tetragonal iron sesquioxide (Fe2O3) (space group I41/amd) / r2SCAN+U / volume: 11.0 Å³ per atom [experiment: Fe2O3 (R-3c): volume 10.09 Å³/atom (diffraction)]
orthorhombic O8 Pt2 Sn1 Zn2 (space group Pnnm) / DFT-r2SCAN / volume: 11.3 Å³ per atom
hexagonal Au6 Si3 Y2 (space group P-62m) / DFT-r2SCAN / volume: 19.3 Å³ per atom
Pt4ZnSi3 (space group Pmn21) / DFT-PBEsol / volume: 14.8 Å³ per atom
orthorhombic In1 Sb1 Se3 (space group Pnma) / r2SCAN+rVV10 / volume: 27.1 Å³ per atom
tetragonal Cu2 Ga8 Sr1 (space group I4/mmm) / DFT-r2SCAN / volume: 18.0 Å³ per atom
orthorhombic Al1 Sc1 Si1 (space group Cmcm) / DFT-r2SCAN / volume: 17.2 Å³ per atom
rhombohedral dimagnesium silicate (Mg2SiO4) (space group R-3) / DFT-r2SCAN / volume: 12.4 Å³ per atom [experiment: Mg2SiO4 (Pnma): volume 10.37 Å³/atom (298 K, diffraction)]